Within rVV10, rhombohedral NbSeSH (R3m, #160) (superlattice period 2 + 2) is found to have an elastic constant C44 of 12.22 GPa and a Poisson's ratio (Hill average) of 0.257.

orthorhombic LaPtGe₂ (Cmcm, #63) was studied in mBEEF, where its density of states within about 0.4 eV of the Fermi level equals 0.371 states/eV per atom.

monoclinic NaLiTi₂S₄ (P2/m, #10) (superlattice period 1 + 1) was studied in LDA, where its calculated band gap equals 0.00 eV.

tetragonal PbS₂ (I4/mcm, #140) was studied in r²SCAN, where its calculated band gap equals 0.28 eV.

A two-dimensional crystal of InSb₂Te₄ (2L, θ = 180°, Te aligned over a deeper Te atom) was studied in rev-vdW-DF2 (remark: doubtful), where its density of states within about 0.2 eV of the Fermi level equals 0.501 states/eV per atom.

tetragonal AlAs (P4₂/mnm, #136) was studied in GGA-PBEsol, where its volume equals 24.1 Å³/atom. In the lab, AlAs (F-43m) shows a volume of 22.67 Å³/atom (diffraction).

Within GGA-PBEsol, orthorhombic In₃Ga₃As₂Sb₄ (C222, #21) (superlattice period 1 + 1) is found to have a bulk modulus of 62 GPa.

monoclinic HfZrCuAgSn₄ (Pm, #6) (superlattice period 2 + 2) was studied in MVS, where its density of states within about 0.4 eV of the Fermi level equals 0.400 states/eV per atom.

cubic Ni₃Bi (Pm3̄m, #221) was studied in LDA, where its volume equals 13.1 Å³/atom.

A two-dimensional crystal of Ni₃GeTe₂ was studied in MS-B86bl (remark: doubtful: it includes the strain energy of another functional's geometry), where its formation energy equals -0.31 eV/atom.

rhombohedral KErO₂ (R3̄m, #166) was studied in PBEsol+SOC, where its largest spin moment on one atom equals 2.711 μB and its largest orbital moment on one atom, in size equals 3.062 μB.

trigonal In₄Bi (P3̄m1, #164) was studied in r²SCAN (remark: doubtful: differences from other cells or methods may come from unequal k-meshes, smearings or other settings), where its density of states within about 0.4 eV of the Fermi level equals 0.441 states/eV per atom.

Within r²SCAN-L, rhombohedral Pt₂Co₃Cu₃ (R3̄m, #166) (superlattice period 1 + 1) is found to have a density of states within about 0.4 eV of the Fermi level of 0.846 states/eV per atom, a spin polarisation near the Fermi level of -59.76 % and a largest spin moment on one atom of 1.846 μB.

Within HSE, orthorhombic TiPtSi (Pnma, #62) is found to have a calculated band gap of 0.00 eV.

Within SevenNet-0 (machine-learned potential), TiNbBi (P4/nmm) is found to have a formation energy of 0.00 eV/atom.

Within r²SCAN+D3(BJ), a two-dimensional crystal of GaTeSiAs (remark: doubtful) is found to have an electron affinity of 4.10 eV.

monoclinic SrCoPdGa (P2₁/m, #11) (superlattice period 2 + 2) was studied in MACE-MPA-0 (machine-learned potential), where its volume equals 21.7 Å³/atom.

monoclinic WV₂Re₂Al (Pm, #6) (superlattice period 2 + 2) was studied in r²SCAN, where its volume equals 14.8 Å³/atom.

Within r²SCAN, monoclinic Ti₂TaMoGeSi (Pm, #6) (superlattice period 2 + 2) is found to have a mean distance from Ta to its 5 nearest neighbours of 2.671 Å and a mean distance from Mo to its 5 nearest neighbours of 2.611 Å.

Within GGA-PBEsol, tetragonal Zr₄Ta₂BiSb (P4/mmm, #123) (superlattice period 2 + 2) is found to have a formation energy of -0.28 eV/atom.

Within LDA, tetragonal Rh₆IrPt (P4/nmm, #129) (superlattice period 2 + 2) (remark: doubtful: it includes the strain energy of another functional's geometry) is found to have a formation energy of 0.00 eV/atom.

Within LDA, Ti2ZnN (Cmcm) is found to have a density of states within about 0.4 eV of the Fermi level of 0.557 states/eV per atom.

Within GGA-PBEsol, cubic Cs₂RuI₆ (Fm3̄m, #225) is found to have a magnetic moment of 0.22 μB/atom.

trigonal FrKAgAuTe₂ (P3̄m1, #164) (superlattice period 2 + 2) was studied in PET-MAD-S 1.6 (machine-learned potential), where its formation energy equals -0.74 eV/atom.

monoclinic SrCaIr₂O₆ (C2/m, #12) (superlattice period 2 + 2) was studied in HSE, where its calculated band gap equals 0.00 eV.

trigonal Pb₂H₂O₂ClBr (P3m1, #156) was studied in r²SCAN, where its formation energy equals -1.23 eV/atom.

Within HSE, cubic RhBiS (P2₁3, #198) is found to have a density of 9.892 g/cm³, a mean distance to the nearest neighbour of 2.500 Å, a lattice constant a of 6.135 Å and a mean distance from Bi to its 4 nearest neighbours of 2.650 Å. Experiment gives it a density of 9.88 g/cm³ (pyrite-type derivative, 298 K, X-ray density) and a = 6.138 Å (pyrite-type derivative, 298 K).

Within GGA-PBEsol, Sr2Ni4GaGe (P21/m) (2 + 2 superlattice) is found to have a formation energy of -0.39 eV/atom.

Within HSE, monoclinic CsRbMgCdSb₂ (Pm, #6) (superlattice period 2 + 2) is found to have a formation energy of -0.58 eV/atom.

Within v2-sregTM, tetragonal TaWCo₈Cu₂ (P4̄m2, #115) (superlattice period 1 + 1) is found to have a reflectance at 589 nm of 61.14 %, a refractive index at 589 nm of 3.459, an extinction coefficient at 589 nm of 3.965, a refractive index at 193 nm of 1.002 and an extinction coefficient at 193 nm of 2.488.

Within vdW-DF, trigonal Rb₂Pb₂AsBi (P3m1, #156) is found to have an electron effective mass of 0.38 m_e.

trigonal SnTeSe (P3̄m1, #164) (superlattice period 2 + 2) was studied in LDA, where its calculated band gap equals 0.00 eV.